With DFT (LDA), we obtain for a (0001)-oriented surface of yttrium oxide in R-3c (7.5 Å thick film) (remark: doubtful: it includes the strain energy of another functional's geometry) a surface formation energy of 1.68 J/m2. Experimentally, Y2O3 (cubic, Ia-3) has a mean surface energy of 1.66 J/m² (surface enthalpy).
Calculations on a (100)-oriented surface of Mg4CdS5 in I-4m2 (8.1 Å thick film) with PW91 yield a computed band gap Eg of 2.87 eV.
Calculations on CrGe2Se2S in Immm with DFT-r2SCAN yield a magnetic moment per atom of 0.67 μB per atom.
Calculations on Ti2CoCu in P21/m with DFT (LDA) yield a lowest Γ-point phonon frequency excluding acoustic modes (imaginary reported as negative) of 105.9 cm^-1.
Calculations on a (10-10)-oriented surface of ZnNiTe2 in P-3m1 (14.6 Å thick film) with DFT-r2SCAN yield an average DOS within approximately ±0.2 eV of the Fermi level of 0.569 states/eV per atom.
With DFT-HSE06, we obtain for a (001)-oriented surface of trirutile cobalt tantalate (18.0 Å thick film) a valence band maximum below the vacuum level of 7.35 eV.
Calculations on Hf2Ti2CN3 in Pmm2 with DFT-PBE yield an average DOS within approximately ±0.4 eV of the Fermi level of 0.365 states/eV per atom.
With DFT-PBEsol, we obtain for the point defect P_S in sulvanite-type copper tantalum sulfide (on 1 of 16 sublattice sites) a computed width of the largest electronic gap close to EF of 1.711 eV and a computed energy gap between occupied and unoccupied states of 0.000 eV. As measured, undoped Cu3TaS4 (P-43m) has a band gap of 2.83 eV (powder, optical spectroscopy).
With DFT-r2SCAN, we obtain for the point defect V_Ge^{0} in Hf3Ge2 in P4/mbm (30-site supercell) an average DOS within approximately ±0.4 eV of the Fermi level of 0.638 states/eV per atom.
Calculations on a two-dimensional crystal of Pb4Se3S with SevenNet-l3i5 (machine-learned potential) (remark: doubtful: the cell and its end members may not have kept one structure) yield a mixing energy relative to isostructural PbSe and PbS sheets of 5.948 meV per atom.
Calculations on a two-dimensional crystal of TaMoS2Se2 in Cm (layer count 2) with PBE+D3(BJ) yield a cleaving energy of 0.63 J/m2.
Calculations on Cl substituting for O (next to 3 Mg and 2 Zn) in MgZnO2 in P-6m2 (1 in 16) with DFT-PBE yield a lattice parameter a of 3.569 Å, a c-axis lattice parameter of 4.437 Å, a ⟨dNN⟩ (dopant site, 5-fold coordination) of 2.373 Å and a relative variation of the volume per atom of 5.668 %.